First-principles data

Compound & Space group & System & experiment & Method & Remark & Result \\
\hline
ZnSnO3 & Ibam, #72 & - & - & DFT-PBE & - & volume 18 Å^3/atom \\
Hg2MgSeTe2 (100) & I-4m2, #119 & 4.6 Å thin film & - & rSCAN & - & IP 5.7 eV \\
Heusler ScCu2In & Fm-3m & (110) surface, 4.5 Å film & - & DFT-PBEsol & - & density of states N(E) averaged over approximately EF ± 0.2 eV 0.645 states/eV per atom \\
ZnTe & P6_3mc, #186 & neutral V_Te defect (site 2 of 2), simulation box of 32 atoms & - & DFT-PBEsol & - & mean outward NN displacement Δr around the defect -0.087 angstrom; maximum atomic displacement in the host lattice 1.202 angstrom \\
NbW3Te2S2Se4 & - & 2D form & - & DFT (LDA) & - & work function 5.5 eV \\
PdPb2 (101) & I4/mcm, #140 & 8.9 Å thin film & - & PET-OMat-S (machine-learned potential) & - & surface energy γ 0.5 J m⁻² \\
TiSe2O6 & P2_1/c, #14 & - & a = 4.741, b = 8.255, c = 6.755 Å (crystal structure determination, on the paper's own axes) & DFT-PBEsol & - & lattice parameter a 4.767 angstrom; b-axis length 8.346 angstrom; c-axis lattice parameter 6.791 angstrom; crystal density 3.960 g/cm³; average nearest-neighbour interatomic distance 1.740 angstrom; ∠(a, c) of the conventional cell 110.4 degrees \\
Ca2Mg4AsBi3 & P3m1, #156 & - & - & DFT (r2SCAN) & - & lattice parameter a 4.648 angstrom; c-axis lattice parameter 15.12 angstrom \\
Cu3TaSeS3 & R3m, #160 & - & - & DFT (r2SCAN) & - & reciprocal of the direction-averaged inverse hole effective mass 0.727 m₀ \\
HfZrBr8 & P2 & neutral Br interstitial, 30-atom cell, from the pure elements & - & PBE+D3(BJ) & - & defect formation energy 0.9 eV \\
PdSeS & Pca2_1, #29 & - & - & DFT-PBEsol & - & volume 19 Å^3/atom \\
SnGeS2 & Cm, #8 & - & - & DFT (LDA) & doubtful: it includes the strain energy of another functional's geometry & ΔHf -0.4 eV/atom \\
hcp Mg & P63/mmc & - & - & vdW-DF-C09 & - & density of states N(E) averaged over approximately EF ± 0.4 eV 0.389 states/eV per atom; free-carrier plasma energy averaged over all directions 7.760 eV; intraband plasma energy for polarisation parallel to the basal plane 7.550 eV; bare c-axis plasma frequency ωp,c 8.165 eV; product of resistivity and electron mean free path, averaged over directions 9.556 10⁻¹⁶ Ω m²; resistivity–mean free path product in the basal plane 9.880 10⁻¹⁶ Ω m² \\
RbTlCl3 & Fm-3m, #225 & - & - & DFT (r2SCAN) & - & crystal density 3.850 g/cm³; average nearest-neighbour interatomic distance 2.901 angstrom; lattice parameter a 11.10 angstrom; mean interatomic distance between rubidium and its 12 nearest neighbouring atoms 3.928 angstrom \\
CdSe & Fm-3m & - & - & PW91 & - & ⟨vF⟩ 4.102 10⁵ m/s \\
Hf3ZrMo2N6 & R3, #146 & - & - & DFT (r2SCAN) & - & volume 11 Å^3/atom \\
LaTaO4 (010) & P2/c, #13 & 11.3 Å thin film & - & HSE06@PBE & - & IP 7.9 eV \\
brucite H2MgO2 & - & 2D form, thickness of 2 layers & - & vdW-DF-cx & - & IP 4.5 eV \\
Ti2InC & P63/mmc & Cd substituting for In, 1 in 8 & - & DFT-PBEsol & - & density of states N(E) averaged over approximately EF ± 0.4 eV 0.403 states/eV per atom \\
Ti3NbN4 & Cmmm, #65 & C_N defect (next to 1 Nb and 5 Ti), x_C = 25% & - & DFT (r2SCAN) & - & lattice parameter a 6.103 angstrom; b-axis length 8.638 angstrom; c-axis lattice parameter 3.035 angstrom; ⟨dNN⟩ (dopant site, 6-fold coordination) 2.127 angstrom; relative change in volume per atom 1.571 % \\
wurtzite InN (10-10) & - & 12.3 Å thin film & bulk InN (wurtzite, P63mc): band gap = 0.7 eV (298 K, approximate) & HSEsol & - & calculated minimum direct band gap 0.884 eV \\
zinc-blende GaP (110) & - & 13.5 Å thin film & surface energy = 0.94 J/m² ((110) face, fracture energy, fracture experiments) & SevenNet-0 (machine-learned potential) & - & surface energy γ 0.7 J m⁻² \\
Ga2Al4PAs5 & P3m1 & Te substituting for As (site 5 of 5), 1 in 15 & - & DFT (r2SCAN) & doubtful: it includes the strain energy of another functional's geometry & ΔE_sub 1.4 eV \\
rock-salt TaC (001) & - & 4.5 Å thin film & - & WC & - & density of states N(E) averaged over approximately EF ± 0.2 eV 0.371 states/eV per atom \\
Cs2PtCl3Br3 & R3m & - & - & DFT-PBE & - & volume 35 Å^3/atom \\
K2MoO4 & Fd-3m, #227 & neutral V_Mo defect, simulation box of 28 atoms & - & DFT (r2SCAN) & - & calculated largest spacing between adjacent energy levels near the Fermi level 2.386 eV; calculated occupied-unoccupied gap 2.386 eV \\
ecandrewsite (ZnTiO3) & - & neutral V_O defect, 40-atom cell, μi = μi(pure element) & - & DFT (r2SCAN) & - & defect formation energy 5.4 eV \\
HfZrN & Cmmm & (100) surface, 3.7 Å film & - & DFT-PBEsol & - & calculated bandgap 0.0 eV \\
CdZnO2 & P3m1, #156 & Mn_Zn defect (site 2 of 3), 1/9 substitution & - & PBE0 & - & calculated largest spacing between adjacent energy levels near the Fermi level 1.225 eV; calculated occupied-unoccupied gap 1.225 eV; cell spin magnetic moment 4.999 μB; maximum spin magnetic moment on a single atom 4.497 μB \\
HfZrW4 & F-43m, #216 & neutral V_W defect, simulation box of 24 atoms & - & DFT-PBE & - & density of states N(E) averaged over approximately EF ± 0.4 eV 0.736 states/eV per atom \\
NiRu & R-3m & (11-20) surface, 3.9 Å film & - & WC & - & surface energy γ 3.2 J m⁻² \\
L12 Pd3Fe & - & - & - & SevenNet-0 (machine-learned potential) & - & volume 15 Å^3/atom \\